H2ZrMoO6 in R-3
functional: PBE
mass density: 5.122 g/cc
mean nearest-neighbor separation: 1.572 Å
lattice constant a: 4.693 Å
c lattice constant: 14.54 Å
average nearest-neighbor distance at the 6-coordinate Zr site: 2.119 Å

NaCaNbBiO6 in F-43m
functional: r2SCAN
mean atomic volume: 14.1 Å3/atom

monoclinic Ca₂FeSbO₆ in #11, +1.5% biaxial strain parallel to (100)
functional: PBE
remark: not the ground state
distance from Sb to its farthest first-shell neighbor: 2.061 Å
out-of-plane strain normal to (100): -1.218 %

cubic Ta (tantalum) in #229, P = 4.5 GPa
functional: SCAN
mean atomic volume: 17.2 Å3/atom
experimental value: Ta (Im-3m) at ambient pressure: volume = 18.06 Å³/atom (diffraction)

tetragonal Sr₂PbTiO₆ in #99
functional: PBEsol
bulk modulus: 79 GPa

elpasolite CLLC in #225
functional: PET-OMAD-S (machine-learned potential)
mean atomic volume: 29.7 Å3/atom

trigonal ordered W₀.₅Mo₀.₅N in #164, P = 16 GPa
functional: PBE
mean atomic volume: 9.7 Å3/atom

In2O3 in Pbcn
functional: SCAN
average electron effective mass: 0.17 m_e
experimental value: In2O3 (cubic, Ia-3): electron mass = 0.3 m_e